Calculated properties

According to SevenNet-0 (machine-learned potential), FeCo3 (Pm-3m, #221) has a bulk modulus of 200 GPa.
According to r²SCAN, BiTlO3 (Pm-3m, #221) has a bulk modulus of 119 GPa.
Experimentally, NbC (Fm-3m) has a bulk modulus of 281 GPa (powder, synchrotron X-ray diffraction in a diamond anvil cell to 38 GPa). According to GGA-PBEsol, rocksalt NbC has a bulk modulus of 322 GPa.
At the MACE-MPA-0 (machine-learned potential) level, ZnCoTe2 (P-4m2, #115) shows a bulk modulus of 42 GPa.
At the EAM (force field) level, FeCoPtNi (Pmmm) shows a bulk modulus of 185 GPa.
According to MACE-MPA-0+D3(BJ) (machine-learned potential), Sr2InSbO6 (P4/mmm) has a bulk modulus of 125 GPa.
Experimentally, La (Fm-3m) has a bulk modulus of 24.8 GPa (fcc). According to GGA-PBEsol, fcc La (Fm-3m, #225) has a bulk modulus of 29 GPa.
According to PET-MAD-S 1.6 (machine-learned potential), ZnPb2S2Se (Cm, #8) has a bulk modulus of 19 GPa.
At the PET-OMat-S (machine-learned potential) level, RhCo (Cmcm, #63) (remark: not the ground state) shows a bulk modulus of 167 GPa.
According to PBE+D4, AlGa2NAs2 (I-4m2, #119) has a bulk modulus of 90 GPa.
Experimentally, ZrSiSe (P4/nmm) has a bulk modulus of 80 GPa (tetragonal P4/nmm, 298 K, Birch-Murnaghan fit, B0' = 16, high-pressure synchrotron XRD). At the GGA-PBEsol level, ZrSiSe (P4/nmm, #129) shows a bulk modulus of 122 GPa.
In experiments on Na (Im-3m), the bulk modulus is 7 GPa. According to GGA-PBEsol, body-centered cubic Na has a bulk modulus of 8 GPa.
In experiments on unstrained TiN (cubic, Fm-3m), the bulk modulus is 325 GPa. At the MACE-MPA-0 (machine-learned potential) level, TiN (Fm-3m, #225) (at the lattice parameters of ZrN) shows a bulk modulus of 93 GPa.
At the MACE-MPA-0 (machine-learned potential) level, NiIrGe (Amm2, #38) shows a bulk modulus of 211 GPa.
As measured, Sb2Te3 (R-3m) has a bulk modulus of 36.1 GPa (alpha, rhombohedral, powder, equation of state from earlier experiments). According to optB88-vdW, Sb2Te3 (R-3m, #166) has a bulk modulus of 18 GPa.
According to EAM (force field), W3Ta (R-3m, #166) (remark: doubtful: it relaxed to a cell whose proportions differ from the given one's by over 8%) has a bulk modulus of 145 GPa.
At the SevenNet-l3i5 (machine-learned potential) level, PbCoCr2 (Fm-3m, #225) shows a bulk modulus of 123 GPa.
According to MACE-MPA-0 (machine-learned potential), Pd5Co2Pt (Pm, #6) has a bulk modulus of 178 GPa.
At the PET-OMAD-S+D3(BJ) (machine-learned potential) level, HgBrI (P-4m2, #115) shows a bulk modulus of 21 GPa.
Measurements on ScN (Fm-3m) find a bulk modulus of 221 GPa (powder, synchrotron XRD in a diamond anvil cell to 53.9 GPa). At the GGA-PBEsol level, h-ScN (input structure: wurtzite (B4)) shows a bulk modulus of 172 GPa.
According to GGA-PBEsol, Ti2PbSrO6 (Fm-3m, #225) (at the lattice parameters of BaSrTi2O6) has a bulk modulus of 170 GPa.
At the DFT-LDA level, InAlSb2 (R3m) shows a bulk modulus of 51 GPa.
At the PET-MAD-S 1.6+D3(BJ) (machine-learned potential) level, Al3AsSb2 (Imm2, #44) shows a bulk modulus of 57 GPa.
At the SevenNet-0 (machine-learned potential) level, Hg2SSe (P-4m2, #115) (at the lattice parameters of Cd2SSe) shows a bulk modulus of 52 GPa.
At the PET-OMat-S (machine-learned potential) level, IrCo7 (Fmmm) shows a bulk modulus of 162 GPa.
At the MACE-MPA-0 (machine-learned potential) level, SnZnO3 (R32, #155) shows a bulk modulus of 157 GPa.
At the PBE+D3(BJ) level, SnPbBr6 (R3, #146) shows a bulk modulus of 12 GPa.
At the MACE-MPA-0 (machine-learned potential) level, GeTiO4 (Cmmm, #65) shows a bulk modulus of 189 GPa.
According to GGA-PBE, CuCdO2 (P-4m2, #115) has a bulk modulus of 122 GPa.
At the PET-OMat-S (machine-learned potential) level, Co9NbTaTi (Amm2, #38) shows a bulk modulus of 212 GPa.
At the PET-MAD-S 1.6 (machine-learned potential) level, Al3As2Sb (I-4m2, #119) shows a bulk modulus of 61 GPa.
At the PET-MAD-S 1.6 (machine-learned potential) level, AlTi3Si2 (P63/mmc, #194) shows a bulk modulus of 110 GPa.